Calculated properties

HSE06 predicts that M'-GdTaO4 ((001)-plane biaxial strain: -1%) has a computed VBM–CBM gap of 5.74 eV.
DD-r2SCANH gives Ba2HFI2 [P-4m2] (+1.6% strain applied along the [110] axis) a computed VBM–CBM gap of 5.65 eV.
HSE06 predicts that BeCdHgTe3 [P3m1] has a computed VBM–CBM gap of 1.34 eV.
vdW-DF-cx gives In3Ga3As4Sb2 [P3m1] a computed VBM–CBM gap of 0.00 eV.
LDA predicts that Zn5Tl2S8 (zinc thallium sulfide) [I-4m2] (in the unit cell of Zn5In2S8) has a computed VBM–CBM gap of 0.63 eV.
PBEsol predicts that ordered Sn0.5Ge0.25Si0.25 [Pmm2] ((001)-plane biaxial strain: +1.5%, cell clamped out of plane) has a computed VBM–CBM gap of 0.00 eV.
HISS+SOC gives PdB4 (palladium boride) [R-3m] a computed VBM–CBM gap of 0.00 eV.
MS-PBEl gives the Ag-Sn compound AgSn [Cmcm] a computed VBM–CBM gap of 0.00 eV.
PBEsol gives ScZr2N3 (scandium zirconium nitride) [P-3m1] (in the unit cell of YZr2N3) a computed VBM–CBM gap of 0.00 eV.
HSE06 predicts that ZrTaV2Ge2 [P4mm] has a computed VBM–CBM gap of 0.00 eV.
LDA gives ordered Cs0.5K1.5AuSb [Pm] (in the unit cell of CsK3Au2As2) a computed VBM–CBM gap of 0.87 eV.
HSE06 gives TiNbTa4C6 (titanium niobium tantalum carbide) [C2/m] a computed VBM–CBM gap of 0.00 eV.
evGW0@PBEsol predicts that scheelite LaNbO4 (+3% strain applied along the [001] axis) has a computed VBM–CBM gap of 6.68 eV. When LaNbO4 (C2/c) is measured, the optical gap is 4.35 eV (from a fit that allows for excitons, at an unstated temperature, by diffuse reflectance, on a powder).
B3LYP gives ordered Mg0.5Zn0.5KHF2 [I4/mmm] a computed VBM–CBM gap of 6.87 eV.
HSE06 predicts that RbYS2 (rubidium yttrium sulfide) [P6_3/mmc] ((10-10)-plane biaxial strain: +2.25%, cell clamped out of plane) has a computed VBM–CBM gap of 3.36 eV. In experiments on RbYS2 (R-3m), the band gap is 4.04 eV (doped, band edge in photoluminescence excitation).
HSE06 predicts that AgGaPH [P3m1] has a computed VBM–CBM gap of 0.99 eV.
vdW-DF3-opt2 gives Ag2CaSnCl6 (silver calcium tin chloride) [R3] a computed VBM–CBM gap of 2.89 eV.
PBEsol gives CoPd3 [P4/mmm] (+2% biaxial strain in the (001) plane, other dimensions held) a computed VBM–CBM gap of 0.00 eV.
r²SCAN gives K2AgNbO4 (potassium silver niobium oxide) [I-4] a computed VBM–CBM gap of 2.69 eV.
HSE06 predicts that ordered Zn0.5Cd0.5At2 [P222_1] (sheared by +1.8% between the [010] and [001] axes) has a computed VBM–CBM gap of 2.67 eV.
HSE06 gives C54 TiSi2 ((001)-plane biaxial strain: -1.2%) a computed VBM–CBM gap of 0.00 eV. In the lab, unstrained TiSi2 (Fddd) shows a band gap of 0 eV (a metal, no gap).
PBEsol+SOC gives the Ru-Co-Ni compound Ru4CoNi5 [P2/m] a computed VBM–CBM gap of 0.00 eV.
HSEsol+SOC predicts that Pd2CuZn6 [P-62m] has a computed VBM–CBM gap of 0.00 eV.
PBE0 predicts that Ca2SbBr [R-3m] (in the unit cell of Sr2SbBr) has a computed VBM–CBM gap of 2.38 eV.